Calculated properties

Task: estimate the DFT-PBEsol result for SrAgZn (space group No. 129).
Answer: volume per atom 24.9 Å3/atom

Task: estimate the HISS result for ZnCdGeSiAs4 (space group No. 82).
Answer: volume per atom 23.0 Å3/atom

Q: What does DFT-PBEsol give for BaAuF5 (space group No. 2)?
A: The volume per atom is 19.5 Å3/atom.

Q: What does DFT-HSE06 give for LaYO2 (space group R-3m)?
A: The volume per atom is 20.8 Å3/atom.

Task: estimate the WC result for TaAl5 (space group No. 123).
Answer: volume per atom 16.3 Å3/atom

Q: What does DFT (LDA) give for Ge2STe (space group Cm) (+1% biaxial strain in the (100) plane)?
A: The volume per atom is 22.5 Å3/atom.

Task: estimate the DFT-r2SCAN result for 4H-SiC (space group P63mc) (+0.5% biaxial strain in the (10-10) plane).
Answer: volume per atom 10.4 Å3/atom
Experimentally, unstrained SiC (R3m) has a volume of 10.36 Å³/atom (diffraction).

Task: estimate the PET-OMat-S (machine-learned potential) result for BaCu2GeS4 (space group No. 152) (pressure: 1 GPa).
Answer: volume per atom 21.7 Å3/atom
Measurements on BaCu2GeS4 (P31) at ambient pressure find a volume of 21.65 Å³/atom (diffraction).

Task: estimate the AM05 result for magnesium boronitride (space group No. 123) (initial space group P4/mmm).
Answer: volume per atom 10.7 Å3/atom
In experiments on Mg3BN3 (P63/mmc), the volume is 12.46 Å³/atom (diffraction).

Task: estimate the optB88-vdW result for TiSb2 (space group I4/mmm) (remark: doubtful: it relaxed to a cell whose proportions differ from the given one's by over 8%).
Answer: volume per atom 23.8 Å3/atom
When TiSb2 (I4/mcm) is measured, the volume is 21.51 Å³/atom (293 K, diffraction).

Task: estimate the Stillinger-Weber (force field) result for Cd5Se2Te3 (space group No. 160).
Answer: volume per atom 31.4 Å3/atom

Task: estimate the DFT-HSE06 result for Cs2KCl3 (space group No. 164).
Answer: volume per atom 39.4 Å3/atom

Task: estimate the MACE-MPA-0 (machine-learned potential) result for coesite (SiO2) (space group C2/c).
Answer: volume per atom 11.9 Å3/atom
In experiments on it, the volume is 11.38 Å³/atom (diffraction).

Q: What does N12 give for SrMgSn (space group Pnma)?
A: The volume per atom is 28.5 Å3/atom.
In experiments on it, the volume is 29.35 Å³/atom (diffraction).

Task: estimate the DFT-PBEsol result for WN (space group P63mc).
Answer: volume per atom 10.0 Å3/atom
In the lab, WN (P-6m2) shows a volume of 10.23 Å³/atom (diffraction).

Q: What does DFT-r2SCAN give for LuZnGa3 (space group No. 107)?
A: The volume per atom is 18.0 Å3/atom.

Task: estimate the DFT-PBEsol result for Cu4Ni (space group No. 12) (remark: doubtful: it relaxed to a cell whose proportions differ from the given one's by over 8%).
Answer: volume per atom 11.1 Å3/atom

Q: What does DFT-r2SCAN give for B20 nickel monosilicide (space group No. 198) (uniaxially strained by +2.4% along [001])?
A: The volume per atom is 11.2 Å3/atom.
Measurements on unstrained NiSi (Pnma) find a volume of 12.15 Å³/atom (diffraction).

Q: What does MACE-MPA-0 (machine-learned potential) give for SrCdZn2In (space group No. 44)?
A: The volume per atom is 24.5 Å3/atom.

Q: What does SevenNet-l3i5 (machine-learned potential) give for AlGa3P2As2 (space group No. 156) (pressure: 4 GPa)?
A: The volume per atom is 21.0 Å3/atom.

Task: estimate the DFT-r2SCAN result for Ba2HfZrO6 (space group No. 225).
Answer: volume per atom 14.7 Å3/atom

Task: estimate the AM05 result for Li2BaCaSb2 (space group No. 164).
Answer: volume per atom 27.2 Å3/atom

Task: estimate the SG4 result for inverse perovskite Ti3InN (uniaxially strained by +4.5% along [001]).
Answer: volume per atom 14.5 Å3/atom

Task: estimate the r²SCAN+SOC result for IrAg3 (space group No. 65).
Answer: volume per atom 16.3 Å3/atom